Simulation summary

Crystal  Space group  System  Theory  Remark  Result  experiment
ZrIBr<sub>2</sub>  #40  substitutional Te impurity at the I site (TeI), 1 in 8  r2SCAN+D3(BJ)  -  b lattice parameter 6.836 angstrom; unit-cell parameter c 12.47 angstrom; mean dopant–neighbour distance over the 2 closest atoms 2.773 angstrom  -
montroydite (mercuric oxide)  #62  -  r2SCAN+rVV10  -  b lattice parameter 5.482 angstrom; unit-cell parameter c 3.519 angstrom  a = 6.613, b = 5.521, c = 3.522 Å (diffraction, on the paper's own axes)
inverse spinel NiFe2O4  Imma  Au substituting for Ni, 1 in 4  r²SCAN  -  b lattice parameter 5.963 angstrom; unit-cell parameter c 8.590 angstrom; mean dopant–neighbour distance over the 6 closest atoms 2.232 angstrom  -
Li<sub>4</sub>K<sub>2</sub>AsSb  #25  substitutional Ba impurity at the K site (BaK) (site 2 of 2), 1 in 8  r²SCAN  doubtful  b lattice parameter 6.677 angstrom; unit-cell parameter c 6.641 angstrom  -
beta-zinc molybdate  -  substitutional Na impurity at the Mo site (NaMo), 1 in 4  r²SCAN  -  b lattice parameter 5.723 angstrom; unit-cell parameter c 5.158 angstrom  -
SnZn<sub>6</sub>Ag<sub>6</sub>  #12  substitutional Mg impurity at the Zn site (MgZn) (site 1 of 2), 1 in 12  r²SCAN  -  b lattice parameter 9.062 angstrom; unit-cell parameter c 5.132 angstrom; mean dopant–neighbour distance over the 10 closest atoms 2.799 angstrom; lattice volume change on a per-atom basis 1.451 %  -
AlGa<sub>4</sub>InP<sub>6</sub>  #5  substitutional Sn impurity at the In site (SnIn), 1 in 4  r²SCAN  doubtful  b lattice parameter 16.58 angstrom; lattice volume change on a per-atom basis 0.189 %  -
In7GaAs5Sb3  Pm  Se substituting for As (site 4 of 5), 1 in 10  r²SCAN  doubtful  b lattice parameter 4.437 angstrom; unit-cell parameter c 17.68 angstrom  -